First-principles data

* TaW2 (I4/mmm): PET-MAD-S 1.6 (machine-learned potential) energy of formation -0.08 eV/atom
* Ga5As2Sb3 (R3m), +3% uniaxial strain along [0001], other dimensions held: PET-OMAD-S (machine-learned potential) energy relative to the unstrained cell 7.547 meV/atom, uniaxial stress, positive in tension 2.990 GPa
* BaTeF6 (Fdd2), ε_[010] = -2%, uniaxial: PBEsol calculated smallest direct gap 5.104 eV
* inverse spinel Mg2SnO4 (Imma), +3% [010]/[001] shear strain: rigid-ion Morse (force field) energy relative to the unstrained cell 2.936 meV/atom, shear stress 2.698 GPa
* Al3As2Sb (P3m1), under biaxial strain of -0.5% in the (0001) plane: PBEsol mean electron mass 0.20 m_e
* Cs2CrCl4 (I4/mmm), -1% biaxial strain in the (001) plane: PBE volume 32.4 Å³/atom
* B2 ScAg: r²SCAN volume 20.0 Å³/atom; vs expt.: volume = 19.86 Å³/atom (diffraction)
* Ga3PAs2 (Cc): HSE06@PBE calculated band gap 1.74 eV
* CsLiNb2O6 (P4/mmm): PBEsol energy of formation -2.44 eV/atom
* Li4PCl (R-3m): PBEsol lattice constant a 4.183 Å, lattice constant c 21.07 Å, density 1.469 g/cm³, mean distance to the nearest neighbour 2.434 Å, shortest distance from Cl to its first shell of neighbours 2.685 Å, longest distance from Cl to its first shell of neighbours 2.685 Å
* GeSi7C8 (P3m1): r²SCAN volume 10.5 Å³/atom
* In3Al2BN6 (P31m), +1% uniaxial strain along [0001]: PBE (remark: doubtful) mean electronic relative permittivity 7.687, long-wavelength refractive index (mean over directions) 2.773
* anatase-type ZrO2 (I41/amd): rigid-ion Morse (force field) energy relative to the fluorite structure 30.47 meV/atom
* MnFeNi6 (P4/mmm): PBE volume 11.3 Å³/atom
* wurtzite CdSe: PET-OMat-S (machine-learned potential) elastic constant C44 14.03 GPa, Poisson's ratio (Hill average) 0.343, longitudinal speed of sound in a polycrystal 3.531 km/s, transverse speed of sound in a polycrystal 1.726 km/s, elastic Debye temperature 186.0 K; vs expt.: C44 = 13.15 GPa (single crystal, 300 K), Poisson's ratio = 0.37, longitudinal speed of sound = 3.68 km/s (polycrystal, 295 K, ultrasonic pulse-echo), transverse speed of sound = 1.59 km/s, Debye temperature = 180 K
* PbSrHfTiO6 (Pmm2): LDA+U hole mass (harmonic mean over directions) 0.546 m_e